Calculated properties

ZrTiSi2 (P21/m), +1% biaxial strain in the (010) plane by DFT-PBE -> a-axis lattice constant 5.235 Å, lattice parameter b 3.696 Å, lattice parameter c 6.879 Å, mass density 4.874 g/cm³, average nearest-neighbor distance 2.556 Å, distance from silicon to the closest atom in its first coordination shell 2.430 Å
TiAlN2 (P3m1) by DFT-PBEsol (remark: without LO-TO splitting) -> highest optical phonon frequency at Γ 754 cm⁻¹
TiTaO₄ (P-4m2) by optB86b-vdW+U -> net spin moment 0.2 μB/atom
HfWO5 (Pmm2), at 8 GPa by DFT (r2SCAN) -> mean atomic volume 14 Å³ per atom
InAlO₃ (R32) by DFT (LDA) -> lowest zone-center optical phonon frequency (negative if imaginary) 155.5 cm⁻¹, ε∞ (isotropic average) 4.038, orientationally averaged refractive index in the long-wavelength limit 2.010, birefringence (ne − no) -0.077
KCoF₃ (potassium cobalt fluoride) (P4/mmm), at 1.5 GPa by MACE-MPA-0 (machine-learned potential) -> mean atomic volume 14 Å³ per atom [measured: KCoF3 (Pm-3m) at ambient pressure: volume = 13.49 Å³/atom (diffraction)]
CrAlF₅ (Immm), on the lattice of CrGaF5 by DFT-PBEsol -> net spin moment 0.6 μB/atom
Li₂LaGa (Fm-3m) by DFT-PBE -> ⟨vF⟩ 3.571 10⁵ m/s, arithmetic mean of the Voigt and Reuss shear moduli 23.34 GPa, Young's modulus E in the Hill approximation 58.85 GPa, single-crystal elastic constant C11 74.63 GPa, single-crystal elastic constant C12 24.14 GPa, single-crystal elastic constant C44 22.16 GPa
ZnS (zinc sulfide) (F-43m), on the lattice of ZnSe by DFT-PBEsol -> computed minimum direct band gap 1.447 eV [measured: unstrained ZnS (zincblende, F-43m): band gap = 3.54 eV (300 K, direct)]
C49 titanium disilicide (Cmcm), -2% uniaxial strain along [010] by DFT-PBE -> average DOS within approximately ±0.2 eV of the Fermi level 0.270 states/eV per atom, energy relative to the unstrained structure 3.375 meV per atom, applied uniaxial stress (σ > 0 for tension) -3.621 GPa
Pd₂AuBi (Fm-3m) by vdW-DF-cx -> mean atomic volume 18 Å³ per atom
2H-SiC (P63mc), -1% uniaxial strain along [0001] by DFT (LDA) -> average electron effective mass 0.35 m_0 [measured: unstrained SiC (α, P63mc): electron mass = 0.6 m_e (averaged effective mass)]
HfMo₂TiO₈ (P2/m), +1.5% uniaxial strain along [001], other dimensions held by DFT (r2SCAN) -> net spin moment 0.3 μB/atom
TiMoS₂Se₂ (P3m1) by GFN1-xTB (tight binding) (remark: doubtful: it relaxed to a cell whose proportions differ from the given one's by over 8%) -> mean atomic volume 19 Å³ per atom
Ga₄Al₂P₅Sb (Cm) by MACE-MPA-0 (machine-learned potential) -> arithmetic mean of the Voigt and Reuss shear moduli 38.97 GPa, Young's modulus E in the Hill approximation 100.3 GPa
GeBi2S2Te2 (Cm) by MACE-MPA-0 (machine-learned potential) -> lowest zone-center optical phonon frequency (negative if imaginary) -130.9 cm⁻¹
InAsO₄ (indium arsenate) (P3₁21) by DFT-PBEsol (remark: doubtful) -> hole effective mass mh* harmonically averaged over directions 5.620 m_0
MoSTe (Cm), +4.5% uniaxial strain along [001] by PBE+D3(BJ) -> mean atomic volume 21 Å³ per atom
MgNiZn (Imma), at 12 GPa by DFT-PBEsol -> longest Ni–X distance (X = first-shell neighbor) 2.816 Å, relative change in volume ΔV/V0 -8.666 %
ZrTiNbN₃ (Imm2), -0.8% biaxial strain in the (001) plane by DFT-PBEsol -> average DOS within approximately ±0.2 eV of the Fermi level 0.384 states/eV per atom, energy relative to the unstrained structure 2.385 meV per atom, average in-plane normal stress (+ tensile, − compressive) -4.470 GPa
Li₂CdZnF₆ (R3) by DFT-PBEsol (remark: doubtful) -> hole effective mass mh* harmonically averaged over directions 3.303 m_0
AgPtCu₂Al₈ (C222) by DFT (r2SCAN) (remark: doubtful: it includes the strain energy of another functional's geometry) -> heat of formation -0.2 eV atom⁻¹
CrB-type HfAl, at 15 GPa by DFT (r2SCAN) -> average DOS within approximately ±0.2 eV of the Fermi level 0.461 states/eV per atom, ⟨vF⟩ 5.478 10⁵ m/s
In₂Mn₂N₃Cl₃ (P-6m2) by DFT-PBE -> heat of formation 0.0 eV atom⁻¹